{"compound": "CuLa₂CsSe₄", "space_group": "Cmcm", "method": "HSE06 with independent particles", "ε∞ (HSE06-IPA)": 5.73, "absorption coefficient α at λ = 248 nm from the HSE06 band structure [per μm]": 61.04}
{"compound": "(112̄3)-oriented Cu₅Ge surface", "space_group": "R32", "method": "DFT-r2SCAN", "surface energy γ [J m⁻²]": 1.3}
{"compound": "Ga₃Nb₃Ti₇Sb₃", "space_group": "P6̄2m", "method": "r2SCAN+rVV10", "density [g/cc]": 7.06, "signed distance to the hull of all other phases (positive above) [meV atom⁻¹]": 80, "cohesive energy Ec [eV atom⁻¹]": 5.02, "total DOS at the Fermi energy [per eV per atom]": 0.61}
{"compound": "Nb3Se4", "space_group": "P63/m", "method": "DFT-r2SCAN", "ΔHf [eV atom⁻¹]": -1.0}
{"compound": "B2 CoHf", "space_group": "Pm3̄m", "expt.": "volume = 15.84 Å³/atom (diffraction)", "method": "DFT-r2SCAN", "atomic volume [Å³ per atom]": 16}
{"compound": "Mo₃Nb₄Ti", "space_group": "P4/mmm", "system": "temperature: 300", "method": "PET-MAD, anharmonic (SCPH), static frequency at 300 K, on a structure that the potential relaxed and DFT didn't", "static ω(Γ) of the lowest optical branch at T = 300 K (SCPH, MLIP) [cm-1]": 52}
{"compound": "NbTe4", "space_group": "P4/ncc", "method": "r2SCAN+rVV10", "ΔHf [eV atom⁻¹]": -0.4}
{"compound": "Sn₇NiPr₃", "space_group": "Amm2", "method": "DFT-r2SCAN", "remark": "4f moments left out", "net magnetic moment μ [Bohr magnetons per atom]": 0.0}